Computed values

1. cubic intermetallic Pd7Cd [Fm-3m], (110) plane strained biaxially by +1.2%: PET-OMat-S (machine-learned potential) energy relative to the unstrained cell 2.875 meV/atom, mean in-plane stress, positive in tension 2.401 GPa
2. orthorhombic Ba4SbTe2I [Cmme]: DFT (r2SCAN) energy relative to the I4/mmm order 15.42 meV/atom
3. monoclinic silver hafnium selenide (Ag2HfSe3) [C2/m]: hybrid DFT (HSE06) computed smallest direct gap 1.644 eV
4. cubic intermetallic TiCrIrZn [F-43m]: PET-OMat-S (machine-learned potential) lowest optical phonon at the zone centre (negative if imaginary) 168.8 cm⁻¹
5. monoclinic SnAsO4F [C2/m]: hybrid DFT (HSE06) volume 14.5 Å³/atom
6. cubic intermetallic TaW2Ru [Fm-3m]: DFT (r2SCAN) density 17.02 g/cm³, mean distance to the nearest neighbour 2.740 Å, lattice constant a 6.329 Å, mean distance from the Ru site to its 8 nearest neighbours 2.740 Å
7. tetragonal SrGeTe2 [P4/mmm]: DFT (PBEsol) electron effective mass 0.13 m_e
8. monoclinic CH7N7O4 [Pc]: SCAN+rVV10 volume 8.6 Å³/atom [lab value: volume 9.59 Å³/atom (293 K, diffraction)]
9. orthorhombic intermetallic MoRu2Al6 [Fmmm], +1% equibiaxial strain in (001), other strain components zero: DFT (r2SCAN) density of states within about 0.2 eV of the Fermi level 0.665 states/eV per atom, energy relative to the unstrained cell 3.306 meV/atom, mean in-plane stress, positive in tension 3.656 GPa
10. rock-salt indium monoarsenide [Fm-3m]: r²SCAN-L volume 23.3 Å³/atom [lab value: InAs (F-43m): volume 27.79 Å³/atom (diffraction)]
11. rhombohedral ordered Mg0.25Hg0.5Zn0.25S [R3m]: SCAN+rVV10 hole mass (harmonic mean over directions) 0.284 m_e
12. LiY2RuO6 [P21/c], on the lattice of LiLa2RuO6: DFT (r2SCAN) largest spin moment on one atom 2.087 μB
13. orthorhombic C5H5Br2N [Pca2_1]: r²SCAN+D3(BJ) lowest optical phonon at the zone centre (negative if imaginary) 19.79 cm⁻¹
14. orthorhombic ordered Fr2PdSb0.25P0.75 [Imm2]: DFT (r2SCAN) density of states within about 0.4 eV of the Fermi level 0.497 states/eV per atom
15. tetragonal magnesium lead zinc telluride (Mg2PbZn2Te5) [I-4m2]: hybrid DFT (HSE06) volume 34.2 Å³/atom
16. tetragonal indium bismuth telluride (In2BiTe) [P4/mmm]: GAM volume 35.2 Å³/atom